formula & space group & system & experimental value & functional & remark & volume [Å3/atom] \\
\hline
WTiS2Se2 & P3m1 & - & - & rev-vdW-DF2 & - & 19.6 \\
InGa4As5 & Cm & - & - & DFT-PBEsol & - & 23.7 \\
alpha-tetrathiafulvalene (C6H4S4) & - & at 1 GPa & C6H4S4 (P21/c) at ambient pressure: volume 14.38 Å³/atom (290 K, diffraction) & r2SCAN+rVV10 & - & 12.7 \\
Mo2Ti3Hf2N7 & R3m & - & - & PET-OMat-S (machine-learned potential) & - & 10.3 \\
AlSeCl & Pmmn & - & - & MACE-MPA-0+D3(BJ) (machine-learned potential) & - & 21.6 \\
Mn2Ge & P6_3/mmc & opposite spins on successive (11-20) layers & - & optB88-vdW & - & 12.9 \\
zincblende SiGe & F-43m & +2% axial strain in the [001] direction & - & DFT-HSE06 & - & 21.6 \\
SnBr2 & P-3m1 & - & - & rev-vdW-DF2 & - & 34.0 \\
MgCd3SSe3 & P3m1 & -1.5% (0001) biaxial strain & - & DFT-r2SCAN & - & 26.9 \\
AgInSe2 & R-3m & - & AgInSe2 (I-42d): volume 27.27 Å³/atom (diffraction) & PET-MAD-S 1.6 (machine-learned potential) & - & 22.5 \\
CaZrN2 & I4_1/amd & - & - & DFT-PBEsol & - & 12.9 \\
InSb & P-6m2 & - & InSb (F-43m): volume 34.12 Å³/atom (diffraction) & TPSS & - & 26.8 \\
Ru3Ni2Si5 & R-3m & - & - & PET-OMat-S (machine-learned potential) & - & 12.3 \\
C6H5ClN2 & P-1 & at 2 GPa & C6H5ClN2 (P-1) at ambient pressure: volume 12.61 Å³/atom (123 K, diffraction) & r2SCAN+D3(BJ)-ATM & - & 10.2 \\
ZnTiH6 & R-3m & - & - & DFT-r2SCAN & - & 6.4 \\
V4Cr & R-3m & - & - & DFT-PBEsol & - & 12.6 \\
CaV2O6 & C2/m & -1.5% axial strain in the [010] direction & - & DFT-PBEsol & - & 14.7 \\
Pd2AuSn & P4/mmm & - & - & DFT-HSE06 & doubtful: it relaxed to a cell whose proportions differ from the given one's by over 8% & 16.8 \\
CaBiS2Br & C2/m & - & - & MACE-MPA-0 (machine-learned potential) & - & 28.2 \\
Ba2PdNiSb2 & P-6m2 & -1.2% (0001) biaxial strain & - & DFT-HSE06 & - & 28.8 \\
Sn2Ge5Se7 & R-3m & -1.5% (0001) biaxial strain & - & DFT-r2SCAN & - & 23.1 \\
Mn3Co2Ni7 & Pmmm & -1.5% axial strain in the [100] direction & - & MEAM (force field) & - & 11.2 \\
CaMgHg2Zn3S7 & Cm & at 0.5 GPa & - & DFT-HSE06 & - & 23.2 \\
rhombohedral Bi2Se3 & - & -0.5% axial strain in the [11-20] direction & unstrained Bi2Se3 (R-3m): volume 28.38 Å³/atom (diffraction) & rev-vdW-DF2 & - & 28.9 \\
NaTaF3 & Imma & - & - & N12 & doubtful: the cells may be in different spin or electronic states, so their differences needn't come from the stated change & 12.1 \\
MgCdZn2S4 & R3m & - & - & DFT-r2SCAN & - & 21.7 \\
RhNiCu3Al5 & P4mm & - & - & SevenNet-0 (machine-learned potential) & doubtful: it relaxed to a cell whose proportions differ from the given one's by over 8% & 13.2 \\
Cs2AgCuBr6 & I4/mmm & +1% biaxial strain in the (001) plane & - & PET-MAD-S 1.6+D3(BJ) (machine-learned potential) & - & 31.2 \\
Ru2VO6 & Cmmm & - & - & SevenNet-l3i5 (machine-learned potential) & doubtful: it relaxed to a cell whose proportions differ from the given one's by over 8% & 10.7 \\
Ag2AuSn4 & R-3m & at 2.5 GPa & - & PET-OMat-S (machine-learned potential) & - & 24.0 \\
Mn3Ge & Pm-3m & -3% axial strain in the [001] direction & - & DFT-PBEsol & - & 11.6 \\
Sn2ZrS3Te3 & P3m1 & +0.8% axial strain in the [11-20] direction & - & r2SCAN+rVV10 & - & 27.6 \\